Formula; Space group; System; Theory; Remark; Result; measured
Rh; -; -; DFT-PBE; -; "average DOS within approximately ±0.4 eV of the Fermi level 1.439 states/eV per atom; Drude ħω_p (rms average over x, y and z) 9.868 eV; ρ_0λ averaged over transport directions 3.275 10⁻¹⁶ Ω m²"; "plasma energy 5.19 eV (from infrared Drude fit, optical); Rh (Fm-3m): product of resistivity and mean free path 4.5 10⁻¹⁶ Ω m² (film, by Fuchs' model, Fuchs-Sondheimer fit of resistivity against thickness)"
Cd4MgZnN4; P4/mmm; 1 + 1 superlattice; DFT-PBE; -; average DOS within approximately ±0.4 eV of the Fermi level 0.172 states/eV per atom; -
HfSe2; -; 2D sheet, two layers, turned 180°, Se over a deeper Se; DFT (LDA); doubtful; ionization potential 5.5 eV; -
InGaAl2N4; P2221; 2 + 2 superlattice; DFT-PBE; -; atomic volume 12 Å^3/atom; -
Y6AlGaC2; R-3m; 2 + 2 superlattice; DFT (r2SCAN); -; atomic volume 23 Å^3/atom; -
Cd2Hg2S3Se; Amm2; 1 + 1 superlattice; PET-OMat-S (machine-learned potential); -; "G_VRH 16.21 GPa; Young's modulus E in the Hill approximation 43.79 GPa; largest normal-mode wavenumber at the simulation cell's Brillouin-zone center 261.4 cm-1"; -
CdCl2; -; 2D sheet, two layers, parallel, Cl over Cl; DFT (r2SCAN); -; EA 3.8 eV; -
ZrS2; -; 2D sheet, two layers, turned 180°, S over S; PBE+rVV10L; -; computed E_g 0.9 eV; -